compound  space group  system  lab value  method  result
Ge2As2S6ClF  P-1  (001) surface  -  DD-RSH-CAM, as a correction to r²SCAN+rVV10  ionisation energy by DD-RSH-CAM 7.78 eV; electron affinity by DD-RSH-CAM 4.26 eV
boron thiophosphate  I-4, #82  -  -  r²SCAN+rVV10  formation energy -0.36 eV per atom
Zr16PbC8Te7  P-6m2, #187  -  -  r2SCAN  density 7.54 g/cm³; energy above competing phases 25 meV/atom; cohesive energy 6.33 eV/atom; states at Fermi level 0.24 per eV per atom
WO2  R3m  -  WO2 (P21/c): formation enthalpy -589.6 kJ/mol, or -2.037 eV/atom (298 K, Kubaschewski thermochemical tables)  r²SCAN+D4  formation energy -2.08 eV per atom
N2O  Pnma  -  N2O (solid, Pa-3): density 1.605 g/cm³ (78 K)  optB86b-vdW  density 1.56 g/cm³; energy above competing phases 189 meV/atom
NaNbTe2  P63/mmc, #194  temperature: 300, doping: 20  -  r2SCAN  complexity factor with 10²⁰ electrons per cm³ at 300 K 6.0; ratio of the best axis's peak power factor with electrons at 300 K to the worst axis's at that doping 1.8; complexity factor with 10²⁰ holes per cm³ at 300 K 2.9; ratio of the best axis's peak power factor with holes at 300 K to the worst axis's at that doping 2.9
Ti2BeN  Cmcm  -  -  PBEsol  density 4.37 g/cm³; energy above competing phases 58 meV/atom; states at Fermi level 0.57 per eV per atom
Zr4V2W3Re3  R-3m, #166  (01-12) surface  -  r2SCAN  surface energy 3.17 J/m²
NaTl  P4/mmm  -  -  r2SCAN  net magnetic moment 0.00 μB per atom
Cu8Ir4Te7I8  P3m1, #156  (0001) surface, slab: large  -  r2SCAN  adsorption energy of H by r2SCAN -0.10 eV; adsorption energy of S by r2SCAN -0.73 eV; adsorption energy of H less that of S by r2SCAN 0.63 eV
Bi14Mo5O36  C2, #5  (100) surface  -  r2SCAN  adsorption energy of H2O on a metal or metalloid ion -0.63 eV; adsorption energy of NH3 on a metal or metalloid ion -0.65 eV; adsorption energy of H2O on a metal or metalloid ion less that of NH3 0.02 eV
Ti3Au2C2  R-3m  (0001) surface  -  PBEsol  surface energy 0.93 J/m²
Lu3AsS3  Pm-3m, #221  -  -  r²SCAN+rVV10  bulk modulus 87 GPa
FeCo4Ge  Cmme, #67  -  -  r2SCAN  formation energy -0.05 eV per atom
Zn2Ni11O13  Immm, #71  -  -  r²SCAN+U  net magnetic moment 0.00 μB per atom
InGaBi2  I-42d  -  -  r²SCAN+rVV10  net magnetic moment 0.00 μB per atom
LaHfTi2Ta3N10  Amm2, #38  -  -  r2SCAN  density 8.54 g/cm³; cohesive energy 6.81 eV/atom
Nb6Co3NiSi2  R-3m, #166  -  -  r2SCAN  calculated band gap 0.00 eV
Ba35GdInGe15O4  Pm  -  -  r2SCAN  volume 36.3 Å³ per atom
Cs3Tb2Te2BrCl4  Pmmn, #59  -  -  r²SCAN+rVV10  volume 36.3 Å³ per atom
RbK4Ba3Bi4Hf4O24  P-43m  -  -  r2SCAN  shear modulus 93 GPa; Young's modulus 230 GPa
BaRh6SiAs3  P-6m2, #187  -  -  r2SCAN  density 9.57 g/cm³; energy above competing phases 49 meV/atom; cohesive energy 5.08 eV/atom; states at Fermi level 0.43 per eV per atom
CsPd3Se3  Fmmm, #69  -  -  r2SCAN  volume 27.6 Å³ per atom
tetragonal lead titanate  -  -  bulk modulus 85.7 GPa (tetragonal perovskite, X-ray diffraction)  r2SCAN  bulk modulus 73 GPa